Simulation summary

Formula, Symmetry, System, experimental value, Functional, Result
Pb₃O₂(OH)₂, "I4̄, no. 82", -, -, vdW-DF-cx, formation enthalpy -1.1 eV atom⁻¹
Cs₂KIn₄B₄N₄, "P6̄m2, no. 187", -, -, r2SCAN+rVV10, average surface energy of the equilibrium crystal shape 0.25 J/m²; relative area of the most exposed facet family in the Wulff construction 83 %; Wulff shape flatness 9; elongation of the equilibrium crystal habit 1; Wulff crystal sphericity 0.47
ZnPdO₂ (zinc palladium oxide), "P4₂/mmc, no. 131", (114)-oriented surface, -, DFT-r2SCAN, surface energy γ 1.3 J/m²
Al3RhO6, Pc, -, -, DFT-r2SCAN, bulk modulus K 251 GPa
HfNi intermetallic, "Pnma, no. 62", -, -, DFT-r2SCAN, bulk modulus K 161 GPa
LuWO₄Cl, "P4/nmm, no. 129", -, -, DFT-r2SCAN, formation enthalpy -2.8 eV atom⁻¹
Ca₃Ag₂Al₇ intermetallic, "R3̄m, no. 166", (101̄1)-oriented surface, -, DFT-r2SCAN, work function 3.1 eV
Al4SiC4, Pmmn, -, "Al4SiC4 (hexagonal wurtzite-type Al4SiC4, P63mc): band gap 2.5 eV (phase modulated spectroscopic ellipsometry)", DFT-r2SCAN, theoretical bandgap 1.4 eV
Li₂HgBr₄ (lithium mercury bromide), "Fd3̄m, no. 227", -, -, r2SCAN+rVV10, cell volume per atom 26 Å³/atom
ZnVOF₅, "I4mm, no. 107", -, -, DFT-HSE06, theoretical direct band gap 4.50 eV
BiCuO₂ (bismuth copper oxide), "P2₁/m, no. 11", -, -, r2SCAN+U, net spin moment 0.0 Bohr magnetons per atom
Ba2Pd, P-3m1, -, -, r2SCAN+rVV10, net spin moment 0.0 Bohr magnetons per atom